DFT results

hybrid DFT (HSE06) predicts that a two-dimensional structure of In$_{3}$GaSe$_{3}$S (in-plane strain: +0.75%, biaxial) has a calculated lowest direct band-gap energy E$_{dir}$ of 2.248 eV.
MACE-MPA-0 (machine-learned potential) predicts that Nb2TiRe (P2/m) has a polycrystalline shear modulus in the Voigt-Reuss-Hill approximation of 62.81 GPa, an E$_{VRH}$ of 171.5 GPa, a Hill-averaged Poisson ratio of 0.366, a longitudinal wave velocity of the polycrystalline aggregate of 5.344 km/s, a polycrystalline transverse sound velocity of 2.460 km/s and an elastic Debye temperature θ$_{D}$ of 322.2 K.
DFT (PBE) predicts that germania (GeO$_{2}$) (P6$_{4}$22, no. 181) has an atomic volume of 17 Å³ per atom. As measured, GeO2 (P42/mnm) has a volume of 9.23 Å³/atom (diffraction).
RPBE gives InGa$_{2}$P$_{3}$ (P3m1, no. 156) a formation enthalpy of -0.3 eV atom⁻¹.